First-principles data

When W3Ag [Pm-3m] is calculated with PET-OMat-S (machine-learned potential), the volume is 16.2 A^3/atom. We ran PET-OMAD-S (machine-learned potential) on Li [Im-3m] and found that its volume is 20.2 A^3/atom. In experiments on it, the volume is 21.61 Å³/atom (293 K, diffraction).